When La3RhAl3Ge2 (space group P-62m) is calculated with HISS+SOC, the volume is 22 Å³ per atom.

We ran PET-MAD-S 1.6 (machine-learned potential) on La₆Te₄SO (space group C2/m) and found that its volume is 29 Å³ per atom.

We ran DFT-PBEsol on IrAg₂CuAl₄ (space group P3m1) (uniaxially strained by +1.6% along [11-20]) and found that its volume is 16 Å³ per atom.

We ran r2SCAN+SOC on Zr₂Zn₃Ga (space group Pmm2) and found that its volume is 17 Å³ per atom.

We ran MACE-MPA-0 (machine-learned potential) on Cd2Hg2SeTe3 (space group P3m1) and found that its volume is 35 Å³ per atom.

When In₅NP₂As₂ (space group R3m) (under 3 GPa) is calculated with DFT-r2SCAN, the volume is 24 Å³ per atom.

We ran r2SCAN+D4 on InGaSe₂ (space group P3m1) (under 1.5 GPa) and found that its volume is 26 Å³ per atom.

Measurements on unstrained SiC (8-layer polytype, P63mc) find a volume of 10.34 Å³/atom (diffraction). When 8H-SiC (uniaxially strained by -1.5% along [0001]) is calculated with GFN1-xTB (tight binding), the volume is 11 Å³ per atom.

When GaAl₂As₃ (space group P3m1) is calculated with DFT-PBEsol, the volume is 23 Å³ per atom.

We ran PET-OMat-S (machine-learned potential) on La₂CoGa (space group R3m) and found that its volume is 26 Å³ per atom.

When antifluorite Mg₂C is calculated with DFT-HSE06, the volume is 13 Å³ per atom.

We ran EAM (force field) on MoTa₂W₃ (space group P-3m1) and found that its volume is 16 Å³ per atom.

When SrSn₄Se₅ (space group Immm) is calculated with DFT-r2SCAN, the volume is 28 Å³ per atom.

We ran DFT-r2SCAN on Na₂CaPbCl₆ (space group R3) and found that its volume is 27 Å³ per atom.

We ran DFT-PBEsol on Cs₂Na₂Mg₄As₃P (space group I4mm) and found that its volume is 28 Å³ per atom.

As measured, CoP (Pnma) has a volume of 11.66 Å³/atom (diffraction). When MnP-type CoP is calculated with DFT-r2SCAN, the volume is 11 Å³ per atom.